Simulation summary

Task: estimate the HISS result for an Al$_{Ge}$ center in a sheet of GeSe (dopant: Al, 6.25%) (remark: doubtful).
Answer: electron affinity 3.31 eV

When bulk WS2 (3R, R3m) is measured, the smallest direct gap is 2.06 eV (77 K, A exciton transition energy, exciton binding not added).
Q: What does TASK give for a two-dimensional crystal of 3R-WS$_{2}$ (N = 2 layers)?
A: The calculated smallest direct gap is 2.018 eV.

Task: estimate the HSE06 hybrid DFT result for the (110) surface of V3Mo2Ru (space group P4/mmm) (6.4 Å film).
Answer: calculated band gap 0.00 eV

As measured, Li3PO4 (Pnma) has a volume of 9.85 Å³/atom (diffraction).
Q: What does DFT-LDA give for tetragonal Li$_{3}$PO$_{4}$ (space group I$\bar{4}$2m)?
A: The volume is 9.3 Å³/atom.

Q: What does GGA-PBEsol give for the (010) surface of Mg2HgS3 (space group Fdd2) (12.1 Å film)?
A: The electron affinity is 4.26 eV.

Q: What does v2-sregTM give for a two-dimensional crystal of rhombohedral TiS$_{2}$ (space group R3m) (N = 5 layers) (remark: doubtful)?
A: The electron affinity is 6.12 eV.

Q: What does AM05 give for a v$_{S}^{×}$ center in orthorhombic PdGeS (space group Pca2$_{1}$) (supercell of 24 atoms)?
A: The calculated gap between filled and empty levels is 0.000 eV.

Task: estimate the SevenNet-l3i5 (machine-learned potential) result for orthorhombic Sc$_{8}$BiSbTe$_{6}$ (space group Immm).
Answer: transverse speed of sound in a polycrystal 2.178 km/s and elastic Debye temperature 245.9 K

Task: estimate the r2SCAN meta-GGA result for orthorhombic BaRu$_{2}$Ge$_{2}$ (010) (space group Fddd) (7.9 Å thin film).
Answer: density of states within about 0.2 eV of the Fermi level 0.682 states/eV per atom

Q: What does GGA-PBEsol give for a Bi$_{Ge}$ center in tetragonal SrCuPtGe$_{2}$ (space group I$\bar{4}$m2) (1/10 substitution)?
A: The density of states within about 0.4 eV of the Fermi level is 0.408 states/eV per atom.

Q: What does GAM give for Nb substituting for Zr in ZrWO4 (space group I41/amd) (1 in 4)?
A: The substitution energy is 3.20 eV.

Q: What does HISS give for a neutral Al interstitial in Hf4Nb2Al3C3 (space group C2/c) (24-atom cell)?
A: The density of states within about 0.4 eV of the Fermi level is 0.264 states/eV per atom.

Task: estimate the GGA-PBEsol result for an As$_{B}^{×}$ center in hexagonal Ta$_{3}$B$_{2}$As (space group P6$_{3}$/mmc) (supercell of 36 atoms).
Answer: density of states within about 0.4 eV of the Fermi level 0.243 states/eV per atom

Task: estimate the HSE03 result for fluorite-type CoSi2 (space group Fm-3m).
Answer: density of states within about 0.4 eV of the Fermi level 0.294 states/eV per atom

Q: What does r2SCAN meta-GGA give for rhombohedral Au$_{4}$In$_{2}$Sb (space group R$\bar{3}$m)?
A: The lattice constant a is 3.775 Å, the lattice constant c is 37.84 Å, the density is 12.15 g/cm³, the mean distance to the nearest neighbour is 2.819 Å and the shortest distance between two atoms is 2.798 Å.

Task: estimate the HSE06 hybrid DFT result for a neutral Al vacancy (next to 3 As and 1 Sb) in Ga2AlAs2Sb (space group Pm) (24-atom cell, from the pure elements) (remark: doubtful: it includes the strain energy of another functional's geometry).
Answer: defect formation energy 3.95 eV

Q: What does r²SCAN+SOC give for orthorhombic Sr$_{2}$MgRh$_{4}$Ge$_{3}$ (space group C222)?
A: The density of states within about 0.4 eV of the Fermi level is 0.410 states/eV per atom.

Task: estimate the r²SCAN0 result for trigonal HgZn$_{2}$S$_{2}$Se (space group P3m1).
Answer: calculated widest gap near the Fermi level 2.530 eV and calculated gap between filled and empty levels 2.530 eV

Task: estimate the r2SCAN meta-GGA result for the (11-20) surface of ZrNi2Sn (space group P63/mmc) (10.6 Å film).
Answer: surface energy 1.83 J/m2

Q: What does r2SCAN meta-GGA give for the (110) surface of Co2PtPd (space group P4/mmm) (7.5 Å film)?
A: The mean distance to the nearest neighbour is 2.589 Å, the distance between the film's outermost nuclei is 5.817 Å and the shortest distance between two atoms is 2.561 Å.

Q: What does r2SCAN meta-GGA give for orthorhombic KLi$_{2}$Sb (space group Pmmn)?
A: The mean electron mass is 0.30 m_e.

Q: What does HSE06+D3(BJ) give for monoclinic Sn$_{2}$TiS$_{4}$Te$_{2}$ (space group C2/m)?
A: The calculated band gap is 0.00 eV.

Task: estimate the r²SCAN+rVV10 result for tetragonal NbPd$_{4}$ (100) (space group I4/m) (15.6 Å thin film).
Answer: surface energy 2.46 J/m2

Task: estimate the HSE06 hybrid DFT result for trigonal LaZn$_{2}$As$_{2}$ (10$\bar{1}$1) (space group P$\bar{3}$m1) (9.7 Å thin film).
Answer: calculated band gap 0.00 eV